Simulation summary

| Crystal | Symmetry | Case | Method | Remark | Result | experimental value |
|---|---|---|---|---|---|---|
| CrRh₂ | I4/mmm, No. 139 | (110) facet, 9.4 Å film | DFT-PBEsol | - | surface energy per unit area 2.9 J m⁻² | - |
| artroeite (H₂PbAlO₂F₃) | - | neutral F vacancy (VF) (next to 1 Al), 36-atom cell | DFT-PBEsol | - | computed largest Eg near the Fermi energy 3.316 eV; computed E_LUMO − E_HOMO 0.422 eV | - |
| MgSiO3 post-perovskite | Cmcm | Pb substituting for Si, 16.7% Pb | MVS | - | computed largest Eg near the Fermi energy 3.862 eV; computed E_LUMO − E_HOMO 3.862 eV | undoped MgSiO3 (enstatite, Pbca): band gap = 8.8 eV (300 K, normal-incidence specular reflectance) |
| Ga7Al3 | C2/m | (110) surface, 11.5 Å film | DFT-PBEsol | - | near-Fermi-level density of states (DOS, window half-width ≈ 0.2 eV) 0.375 states/eV per atom | - |
| tetragonal SrTiO₃ | I4/mcm, No. 140 | - | LDA+U | - | computed largest Eg near the Fermi energy 2.262 eV; computed E_LUMO − E_HOMO 2.262 eV | band gap = 3.26 eV (perovskite, single crystal, 3 K, optical absorption) |
| Ba₂Pt₂Al | R-3m, No. 166 | (11-20) facet, 8.7 Å film | HISS | doubtful: it includes the strain energy of another functional's geometry | surface energy per unit area 0.6 J m⁻² | - |
| MgCd₅Te₆ | Cm, No. 8 | (010) facet, 6.9 Å film | DFT-HSE06 | - | surface energy per unit area 0.3 J m⁻² | - |
| La₂Pd₆Sn | P-3, No. 147 | neutral Pd interstitial (Pdᵢ), 27-atom cell | TM | doubtful: the average over energy may be far from the value at the Fermi level itself, and can even change the other way | near-Fermi-level density of states (DOS, window half-width ≈ 0.4 eV) 0.482 states/eV per atom | - |
| Ba₂ScP₂ | C2/c, No. 15 | neutral Ba vacancy (VBa), 30-atom cell | DFT-r2SCAN | - | near-Fermi-level density of states (DOS, window half-width ≈ 0.4 eV) 0.569 states/eV per atom | - |
| Sc5Pt4Zn | P4/mmm | Au substituting for Pt (next to 5 Pt, 8 Sc and 1 Zn), 1 in 16 | rMS-RPBEl | - | near-Fermi-level density of states (DOS, window half-width ≈ 0.4 eV) 0.577 states/eV per atom | - |
| Si | C2/m, No. 12 | neutral monovacancy (VSi) (site 2 of 3), 54-atom cell, from the pure elements | spline MEAM (force field) | - | defect formation enthalpy ΔHf 2.9 eV | - |
| Ru3CuAl2 | P-3m1 | (10-10) surface, 14.5 Å film | DFT-HSE06 | doubtful: it includes the strain energy of another functional's geometry | surface energy per unit area 2.3 J m⁻² | - |